DFT results

| Formula | Symmetry | Theory | Remark | Result | measured |
|---|---|---|---|---|---|
| SrMo₂O₄ | P2/c | r2SCAN+U | - | largest atomic moment 1.71 μB; magnetisation 0.00 T | - |
| BaFe(SO₄)₂ | R3̄ | r2SCAN+U | the magnetic order is undecided | largest atomic moment 3.53 μB; magnetisation 0.30 T; lead of parallel spins over the best other order 0.0 meV per magnetic atom | - |
| Mo4Ni5Si3 | P2/m | r2SCAN | - | largest atomic moment 0.11 μB; magnetisation 0.04 T; size of the spin polarisation at Fermi level 3 %; lead of parallel spins over the best other order 0.0 meV per magnetic atom | - |
| NiSnO₂(OH)₂ | Pc | r2SCAN+rVV10 | - | largest atomic moment 1.65 μB; magnetisation 0.00 T; lead of parallel spins over the best other order -5 meV per magnetic atom | - |
| K₂Ti₃F₁₁ | Amm2 | r2SCAN+U | - | largest atomic moment 0.70 μB; magnetisation 0.00 T; lead of parallel spins over the best other order -14.4 meV per magnetic atom | - |
| VCl₂ | Pnnm | r2SCAN+rVV10 | - | largest atomic moment 2.43 μB; magnetisation 0.00 T; lead of parallel spins over the best other order -27 meV per magnetic atom | - |
| LaAc₃Fe₄O₁₂ | Im3̄m | HSE06 | - | largest atomic moment 3.94 μB; magnetisation 0.00 T; lead of parallel spins over the best other order -286 meV per magnetic atom | - |
| Zr₂MnIrSi₂ | Pmc2₁ | r2SCAN | - | largest atomic moment 3.26 μB; magnetisation 0.00 T; size of the spin polarisation at Fermi level 0.0 %; lead of parallel spins over the best other order -12 meV per magnetic atom | - |
| η-Mn₃N₂ | - | r2SCAN+rVV10 | - | largest atomic moment 3.36 μB; magnetisation 0.00 T; size of the spin polarisation at Fermi level 0.0 %; lead of parallel spins over the best other order -258 meV per magnetic atom | ordered moment 3.4 μB (for Mn, 11 K, neutron powder diffraction) |
| GaTaF6 | P-1 | r2SCAN | - | largest atomic moment 0.84 μB; magnetisation 0.22 T; lead of parallel spins over the best other order 1 meV per magnetic atom | - |
| MnPO₄ | C2/c | r2SCAN+U+rVV10 | - | largest atomic moment 3.32 μB; magnetisation 0.72 T; lead of parallel spins over the best other order 5.1 meV per magnetic atom | - |
| CoVO(AsO₄) | C2/c | r2SCAN | - | largest atomic moment 2.52 μB; magnetisation 0.12 T; lead of parallel spins over the best other order -17 meV per magnetic atom | - |